Q: What does PBEsol give for CuZrSi2 [P4/nmm]?
A: The lattice constant a is 3.682 Å, the lattice constant c is 8.941 Å, the density is 5.780 g/cm³, the mean distance to the nearest neighbour is 2.533 Å and the shortest distance between two atoms is 2.398 Å.

Q: What does SevenNet-0 (machine-learned potential) give for β-Co(110) (4.9 Å thick film)?
A: The surface energy is 2.4 J/m².
Experiment gives Co (Fm-3m) a mean surface energy of 1.95 J/m² (solid at melting point).

Q: What does r²SCAN+D3(BJ)-ATM give for a neutral B vacancy in NaPt3B [P6/mmm] (30-atom cell)?
A: The density of states within about 0.4 eV of the Fermi level is 0.329 states/eV per atom.

Q: What does PBE give for a neutral aluminum-on-copper antisite defect (AlCu) in Al4CuRh [I422] (simulation box of 24 atoms)?
A: The mean outward shift of the defect site's first shell of neighbours is 0.073 Å and the largest shift of a host atom is 0.123 Å.

Task: estimate the r2SCAN result for a neutral hafnium-site vacancy (VHf) (site 1 of 2) in TiZrHf2Si4 [Pm] (32-atom cell, μi = μi(pure element)) (remark: doubtful: it includes the strain energy of another functional's geometry).
Answer: formation energy 3.7 eV

Task: estimate the PET-OMAD-S+D3(BJ) (machine-learned potential) result for W3S4Se2 [Cm].
Answer: bulk modulus 76 GPa

Q: What does PBEsol+D3 give for a 2D form of In3Sb3Se2STe6 (remark: doubtful)?
A: The ionization energy is 5.4 eV.

Task: estimate the PBEsol result for orthorhombic SnCdO3(001) (11.0 Å thick film).
Answer: calculated band gap 0.8 eV
As measured, bulk SnCdO3 (Pnma) has a band gap of 3.0 eV (powder).

Task: estimate the PBEsol result for germanium incorporated on the antimony sublattice (GeSb) in Al2PSb [P-4m2] (substitution level 1/8).
Answer: substitution energy 0.7 eV

Q: What does PBE give for nitrogen incorporated on the oxygen sublattice (NO) (site 1 of 2) in SnSiO4 [C222_1] (substitution level 1/16)?
A: The lattice constant a is 7.501 Å, the lattice constant b is 7.462 Å, the lattice constant c is 7.570 Å, the mean distance from the doped site to its nearest neighbour is 1.750 Å and the change in volume per atom is 0.851 %.

Q: What does PBEsol give for TiZr2HfN4 [Cmmm]?
A: The density of states within about 0.4 eV of the Fermi level is 0.385 states/eV per atom.

Q: What does HSE03 give for rutile TiO2(110) (9.7 Å thick film)?
A: The electron affinity is 5.7 eV.
When TiO2 (rutile, P42/mnm) is measured, the electron affinity is 3.9 eV (approximate).

Task: estimate the LDA result for Ca6Ge2SO [C2/m].
Answer: hole mass (harmonic mean over directions) 0.162 m_e, shear modulus (Hill average) 23.53 GPa, Young's modulus (Hill average) 61.51 GPa, Poisson's ratio (Hill average) 0.307, longitudinal speed of sound in a polycrystal 5.233 km/s and transverse speed of sound in a polycrystal 2.760 km/s

Task: estimate the PBE result for KRbH2 [R-3m].
Answer: formation energy -0.2 eV per atom

Task: estimate the PET-OMAD-S (machine-learned potential) result for BiAs(100) [C2/m] (10.8 Å thick film).
Answer: surface energy 0.2 J/m²

Q: What does HSE06@PBE give for a neutral oxygen-site vacancy (VO) (site 3 of 3) in a sheet of ZrHfO3Te (simulation box of 24 atoms)?
A: The calculated gap between filled and empty levels is 1.164 eV.

Task: estimate the PBEsol result for α-Fe(001) (7.0 Å thick film).
Answer: mean distance to the nearest neighbour 2.402 Å, distance between the film's outermost nuclei 5.558 Å and shortest distance between two atoms 2.396 Å

Task: estimate the PBEsol result for In3AsSb2 [P3m1].
Answer: formation energy -0.1 eV per atom

Task: estimate the PBEsol result for Ga3Os(001) [P4_2/mnm] (10.1 Å thick film).
Answer: work function 4.6 eV

Task: estimate the PET-OMAD-S+D3(BJ) (machine-learned potential) result for the (010) surface of Ga5As4Sb [Cm] (4.1 Å film).
Answer: surface energy 0.8 J/m²

Q: What does r2SCAN give for AlGa4Sb5 [Imm2]?
A: The electron effective mass is 0.04 electron masses.

Q: What does LDA give for the (010) surface of Ta2NbCN2 [Amm2] (9.2 Å film)?
A: The density of states within about 0.2 eV of the Fermi level is 0.503 states/eV per atom.

Task: estimate the PBEsol result for MoHfN2(11-20) [P-6m2] (3.6 Å thick film).
Answer: work function 3.3 eV

Task: estimate the PBE result for In3AlSbP3 [Pmm2].
Answer: density 4.474 g/cm³, mean distance to the nearest neighbour 2.520 Å, lattice constant a 4.266 Å, lattice constant b 8.454 Å, lattice constant c 6.031 Å and mean distance from P to its 4 nearest neighbours 2.566 Å

Q: What does r2SCAN give for GaSrSiH(11-20) [P3m1] (8.4 Å thick film)?
A: The surface energy is 0.9 J/m².

Q: What does r2SCAN give for Al8WTi3 [Amm2]?
A: The lattice constant a is 7.903 Å, the lattice constant b is 3.892 Å and the lattice constant c is 12.07 Å.

Task: estimate the LDA result for WTaGe2Si2(010) [Amm2] (7.0 Å thick film).
Answer: density of states within about 0.2 eV of the Fermi level 0.672 states/eV per atom

Q: What does PBEsol give for C substituting for N (next to 3 Nb and 3 Ta) in TaNb2N3 [Cm] (1 in 18)?
A: The substitution energy is 1.9 eV.

Task: estimate the PBEsol result for Mo2W3(010) [Fmmm] (6.8 Å thick film).
Answer: work function 4.6 eV

Task: estimate the PET-OMat-S (machine-learned potential) result for a neutral nitrogen-site vacancy (VN) in HfN [P6_3/mmc] (36-atom host supercell, N-rich regime).
Answer: formation energy 3.4 eV

Task: estimate the PET-OMAD-S (machine-learned potential) result for Ge7C [P-43m].
Answer: formation energy 0.3 eV per atom

Q: What does PBE+D3(BJ) give for SnSSe [C2/m]?
A: The mean spacing of the layers is 5.917 Å.